First-principles data

Compound & Space group & Case & experimental value & Theory & Remark & Result \\
\hline
CdSe & #225 & As_Se defect, on 1 of 27 sublattice sites & - & LDA & doubtful: it includes the strain energy of another functional's geometry & substitution energy 1.4 eV \\
HfTi2CrC4 & C2/m & (010) surface, 4.6 Å film & - & r²SCAN & - & calculated band gap 0.0 eV \\
NaMoF6 & #225 & - & - & r²SCAN & - & density of states within about 0.2 eV of the Fermi level 0.974 states/eV per atom; spin polarisation near the Fermi level 100 %; largest spin moment on one atom 0.886 μB \\
HfZrTaS6 & P312 & neutral Hf interstitial, 27-atom cell, from the pure elements & - & rVV10 & - & defect formation energy -1.6 eV \\
Y4ZnGa3(010) slab & #44 & 6.4 Å thick film & - & PBEsol & - & surface energy 1.4 J/m2 \\
MgZnO2 & P3m1 & In substituting for Mg (site 2 of 3), 1 in 9 & - & r²SCAN & - & lattice constant a 3.286 Å; lattice constant c 15.57 Å; mean distance from the doped site to its 4 nearest neighbours 2.119 Å; change in volume per atom 2.552 % \\
Ba4Ti3O10 & #42 & - & - & HSE06 & - & calculated widest gap near the Fermi level 3.840 eV; calculated gap between filled and empty levels 3.840 eV \\
Au3Sn4(100) slab & #12 & 11.3 Å thick film & - & WC & - & density of states within about 0.2 eV of the Fermi level 0.383 states/eV per atom \\
Ca3Au8Si3 & #2 & Si_Au^× defect (site 4 of 4), simulation box of 28 atoms & - & PBEsol & - & density of states within about 0.4 eV of the Fermi level 0.356 states/eV per atom \\
KTlCdSnTe4 & I222 & - & - & HSE06 & - & calculated band gap 1.8 eV \\
Ta3Fe & #223 & - & - & r²SCAN+rVV10 & - & calculated band gap 0.0 eV \\
Ba2Mg5Ag5 & #47 & - & - & SevenNet-0 (machine-learned potential) & - & energy of formation -0.2 eV/atom \\
Ge3O4 & - & (010) film, about 12 Å thick, with S for the outermost O & - & optPBE-vdW & - & ionization energy 5.0 eV \\
stannite-type Cu2CdSnSe4 & - & Be_Cu defect, on 1 of 10 sublattice sites & - & r²SCAN+D3(BJ)-ATM & doubtful: it includes the strain energy of another functional's geometry & substitution energy -0.2 eV \\
CaCoPdGe2 & I-4m2 & neutral Ge vacancy, 25-atom cell & - & HSE06 & - & density of states within about 0.4 eV of the Fermi level 0.335 states/eV per atom; spin polarisation near the Fermi level 11.30 %; net spin moment of the cell 8.208 μB; largest spin moment on one atom 1.893 μB \\
WNi4 & I4/m & - & - & vdW-DF3-opt1 & - & density of states within about 0.4 eV of the Fermi level 0.999 states/eV per atom \\
Ti3V & Cmcm & - & - & SCAN+rVV10 & - & calculated band gap 0.0 eV \\
AuAlS2(11-20) slab & #166 & 12.3 Å thick film & - & SCAN & - & electron affinity 4.0 eV \\
Rh2InSi & P4/mmm & - & - & PBEsol & - & density of states within about 0.4 eV of the Fermi level 0.337 states/eV per atom \\
2H delafossite YCuO2(11-20) slab & - & 3.5 Å thick film & - & HSE06 & - & calculated smallest direct gap 3.794 eV \\
GaP & P42/mnm & - & GaP (F-43m): formation enthalpy = -103 kJ/mol (from red phosphorus, at 298 K, by solution calorimetry in liquid tin) & revTPSS & doubtful: it includes the strain energy of another functional's geometry & energy of formation -0.3 eV/atom \\
Hg2Zn2S3Se & Cm & - & - & SevenNet-0 (machine-learned potential) & - & lowest optical phonon at the zone centre (negative if imaginary) 28.23 cm⁻¹ \\
Mg3Sc4Hf & #123 & - & - & PBEsol & without LO-TO splitting & top optical phonon 260 cm-1 \\
TiNi2CuAl2 & #38 & V_Al^× defect (next to 4 Al, 2 Cu, 6 Ni and 2 Ti), simulation box of 24 atoms & - & r²SCAN+rVV10 & - & density of states within about 0.4 eV of the Fermi level 0.599 states/eV per atom \\
Ni8Sb & #139 & V_Ni^× defect (next to 10 Ni and 2 Sb), simulation box of 27 atoms & - & PBEsol & - & density of states within about 0.4 eV of the Fermi level 1.520 states/eV per atom; spin polarisation near the Fermi level -21.92 %; net spin moment of the cell 4.811 μB; largest spin moment on one atom 0.319 μB \\
CoC6N6H3 & P-31m & neutral H vacancy, 32-atom cell, from the pure elements & - & SevenNet-0 (machine-learned potential) & - & defect formation energy 2.4 eV \\
calcite-type FeBO3 & #167 & V_O^× defect, simulation box of 40 atoms & - & PBEsol & - & net spin moment of the cell 0.009 μB \\
At2Br & C2 & sheet, 4 layers & - & LDA & - & hole mass (harmonic mean over directions) 0.767 m_e \\
La6Rh10Pt2Ga3As9 & C2 & close pair & - & PBEsol & doubtful: the cells may differ in a second way, such as a distortion that only some of them made, so their differences needn't come from the stated change & interaction energy of the pair (negative for attraction) -0.219 eV \\
Tl4InBr5(100) slab & #87 & 20.7 Å thick film & - & PBEsol & - & surface energy 0.1 J/m2 \\
Hf2Co2In & P4/mbm & (100) surface, 10.6 Å film & - & HSEsol & - & density of states within about 0.2 eV of the Fermi level 0.441 states/eV per atom \\
CsRbZn2P2 & P-3m1 & K substituting for Cs, 1 in 4 & - & HSE06 & - & calculated widest gap near the Fermi level 1.112 eV; calculated gap between filled and empty levels 1.112 eV \\